{"formula": "Mo3La2O12", "sg": "#15", "experimental value": "band gap 3.6 eV (crystalline Mo3La2O12 with isolated MoO4 tetrahedra, powder, diffuse reflectance)", "xc": "PBE0", "PBE0 band gap [eV]": 5.87}
{"formula": "Sn2ZnHgP4", "sg": "#82", "xc": "DD-r2SCANH with spin-orbit coupling", "theoretical electronic band gap [eV]": 1.04}
{"formula": "WLa2O6", "sg": "#19", "experimental value": "WLa2O6 (phase not stated): formation enthalpy -2807 kJ/mol", "xc": "HSE06", "enthalpy of formation [eV per atom]": -3.10}
{"formula": "Ru3TaC", "sg": "#221", "xc": "r2SCAN", "theoretical electronic band gap [eV]": 0.00}
{"formula": "NbBa3RbO6", "sg": "#167", "xc": "r2SCAN", "average volume per atom [Å^3/atom]": 17.9}
{"formula": "AlCuS2", "sg": "#26", "case": "Be_Al", "xc": "r2SCAN+rVV10", "room-temperature linewidth of the acceptor emission band [eV]": 0.19}
{"formula": "IrNd6Te5", "sg": "#12", "xc": "r2SCAN+rVV10", "remark": "4f moments left out; the magnetic order is undecided", "magnetic moment [μB per atom]": 0.08}
{"formula": "Ni3Zr6NaAs7", "sg": "#187", "xc": "r2SCAN", "compression modulus [GPa]": 98}
{"formula": "CdLa2As2P2", "sg": "#2", "xc": "r2SCAN", "theoretical electronic band gap [eV]": 0.18}
{"formula": "antiperovskite ZnNi3C", "xc": "r2SCAN+rVV10", "enthalpy of formation [eV per atom]": -0.05}
{"formula": "Bi2BaS4", "sg": "#15", "xc": "r2SCAN", "compression modulus [GPa]": 12}
{"formula": "ZrHf3O8", "sg": "#15", "xc": "r2SCAN", "magnetic moment [μB per atom]": 0.00}